DFT results

Cd₂ZnS₂Se(010) surface in Imm2, 12.2 Å thick
functional: HSE06@PBE
valence band maximum below the vacuum level: 6.38 eV

SrCaSi(001) surface in Pnma, 9.1 Å thick
functional: LDA
valence band maximum below the vacuum level: 2.66 eV

monoclinic hafnium oxide(010) surface, 7.8 Å thick
functional: HSE06@PBE
valence band maximum below the vacuum level: 5.04 eV

tetragonal rutile tin dioxide(100) surface, 9.7 Å thick
functional: RPBE+D3
valence band maximum below the vacuum level: 7.90 eV
expt.: SnO2 (rutile, P42/mnm): ionisation energy 8.5 eV

CdZn₄Se₅(100) surface in I4̄m2, 6.1 Å thick
functional: PBEsol
valence band maximum below the vacuum level: 5.55 eV

corundum-type In2O3 in R-3c, (0001) surface, 7.3 Å film
functional: PBEsol
valence band maximum below the vacuum level: 6.78 eV
expt.: In2O3 (Ia-3): ionisation energy 8.15 eV

LiZnSb in P63mc, (11-20) surface, 6.5 Å film
functional: HSE06@PBE
valence band maximum below the vacuum level: 4.66 eV

romarchite (tin monoxide), sheet, 1 monolayer
functional: LDA
valence band maximum below the vacuum level: 5.77 eV
expt.: SnO (P4/nmm): ionisation energy 4.65 eV (film, p-type, measured in air, photoelectron spectroscopy in air)

GaVC₂(112̄0) surface in P6₃mc, 8.2 Å thick
functional: HSE06
valence band maximum below the vacuum level: 4.88 eV

InGaS₃(110) surface in C2/m, 11.0 Å thick
functional: WC
valence band maximum below the vacuum level: 5.53 eV

InAlSb₂(112̄0) surface in R3m, 8.9 Å thick
functional: LDA
valence band maximum below the vacuum level: 4.94 eV

Li₂ClF(110) surface in P4/mmm, 21.2 Å thick
functional: PBEsol
valence band maximum below the vacuum level: 7.42 eV

In₂AlP₃(010) surface in Cc, 7.0 Å thick
functional: r2SCAN
valence band maximum below the vacuum level: 5.59 eV

Al₂NP(112̄0) surface in P3m1, 5.2 Å thick
functional: PBEsol
valence band maximum below the vacuum level: 5.38 eV

InGaSeTe in R3m, sheet, 1 monolayer
functional: PBEsol
remark: doubtful
valence band maximum below the vacuum level: 5.84 eV

wurtzite aluminum phosphide(112̄0) surface, 7.7 Å thick
functional: AM05
valence band maximum below the vacuum level: 5.70 eV

Ga₂SeS in P3̄m1, sheet, 4-layer stack
functional: PBEsol+D3(BJ)
valence band maximum below the vacuum level: 5.28 eV

HfSTe, vanadium substitutional on Hf in a sheet, in-plane strain εxx = εyy = +2%, 14.3% V
functional: HSEsol
remark: doubtful: the k-mesh, or the interpolation on it, may be too coarse
valence band maximum below the vacuum level: 5.40 eV

SiGeO₄(100) surface in P2₁, 13.2 Å thick
functional: HSE06
valence band maximum below the vacuum level: 7.82 eV

SnSiO₄(010) surface in Cmmm, 9.7 Å thick
functional: HSE06@PBE
valence band maximum below the vacuum level: 8.29 eV

WSeTe, sheet
functional: PBEsol
remark: doubtful
valence band maximum below the vacuum level: 5.33 eV

cubic gallium arsenide(110) surface, 6.1 Å thick
functional: r2SCAN
valence band maximum below the vacuum level: 5.26 eV
expt.: ionisation energy 5.5 eV (zinc blende, single crystal, (110) face, cleaved in UHV)

zinc-blende ZnSe(110) surface in F4̄3m, 8.0 Å thick
functional: r2SCAN
valence band maximum below the vacuum level: 5.99 eV
expt.: ionisation energy 6.82 eV ((110) face, photothreshold)

α-germanium(001) surface, H-capped slab of thickness 5.8 Å
functional: PBEsol
valence band maximum below the vacuum level: 5.10 eV

BeSiP₂, (11-20) film, thickness ≈ 11 Å, indices referred to the ordered cell
functional: HSE03
valence band maximum below the vacuum level: 5.58 eV

InSb₃Te₆, sheet
functional: PBE+D4
remark: doubtful
valence band maximum below the vacuum level: 4.83 eV

silicon disulfide in P2₁/c, sheet, 3-layer stack
functional: LDA
valence band maximum below the vacuum level: 6.60 eV

Mg₅ZnO₆(100) surface in C2/m, 12.7 Å thick
functional: vdW-DF2
valence band maximum below the vacuum level: 5.31 eV

Sc₄SeTe₅, sheet
functional: PBE
valence band maximum below the vacuum level: 5.22 eV

H₃OCl, sheet
functional: HSE06
valence band maximum below the vacuum level: 8.95 eV

MoW₃Te₈, sheet
functional: LDA
valence band maximum below the vacuum level: 5.02 eV

In₄NPAs₂(112̄0) surface in R3m, 8.1 Å thick
functional: PBEsol
valence band maximum below the vacuum level: 5.13 eV